Compound, Symmetry, Case, Theory, Remark, Result, measured
CaTaN2 (10-10) surface, R-3m, 9.1 Å slab, hybrid DFT (HSE06), -, calculated band gap 0.00 eV, -
LaNi2BiAs (100) surface, P4/nmm, 4.4 Å slab, SevenNet-l3i5 (machine-learned potential), "doubtful: the cells may differ in a second way, such as a distortion that only some of them made, so their differences needn't come from the stated change", surface energy 0.63 J/m², -
Ba3Lu4O9, R32, -, BEEF-vdW, -, calculated band gap 3.50 eV, "Ba3Lu4O9 (R3): band gap = 5.64 eV (powder, diffuse reflectance)"
K2HgCl4 (010) surface, C2/m, 8.3 Å slab, DFT-PBEsol, -, electron affinity 3.34 eV, -
ScPtGa (010) surface, Pnma, 4.3 Å slab, DFT-PBEsol, -, work function 4.30 eV, -
Zr6NbC7, R-3m, -, r2SCAN+SOC, -, density of states within about 0.4 eV of the Fermi level 0.196 states/eV per atom, -
Ca5Pd4Ag (101) surface, P4/mmm, 3.4 Å slab, DFT (r2SCAN), -, mean distance to the nearest neighbour 2.784 Å; distance between the film's outermost nuclei 3.340 Å; shortest distance between two atoms 2.722 Å, -
Ba4CuZn, P4/mmm, "(110) surface, 11.3 Å film", DFT-PBEsol, -, density of states within about 0.2 eV of the Fermi level 1.029 states/eV per atom, -
Pd2Au2Ag3 (110) surface, C2/m, 7.3 Å slab, DFT (r2SCAN), -, mean distance to the nearest neighbour 2.759 Å; distance between the film's outermost nuclei 6.613 Å; shortest distance between two atoms 2.741 Å, -
BaMg2AgGa, I4mm, -, DFT (r2SCAN), without LO-TO splitting, top optical phonon 228 cm⁻¹, -
Rh8Cu, I4/mmm, -, DFT-PBEsol, without LO-TO splitting, top optical phonon 229 cm⁻¹, -
Ba4SrGaAl5, P-6m2, "neutral missing aluminum atom (VAl) (6-fold site), 33-site supercell", hybrid DFT (HSE06), -, density of states within about 0.4 eV of the Fermi level 0.564 states/eV per atom, -
Fe2Co2Al (0001) surface, R-3m, 4.1 Å slab, PBEsol+SOC, -, work function 4.00 eV, -
Sc3PdAg2 (101) surface, P4/mmm, 9.5 Å slab, vdW-DF-C09, -, work function 2.96 eV, -
MgCdS2, Pna21, "(100) surface, 7.1 Å film", DFT (r2SCAN), -, calculated smallest direct gap 2.886 eV, -
CaPd6In6, C2/m, "neutral missing palladium atom (VPd) (site 2 of 2), 26-site supercell", DFT-PBEsol, -, density of states within about 0.4 eV of the Fermi level 0.476 states/eV per atom, -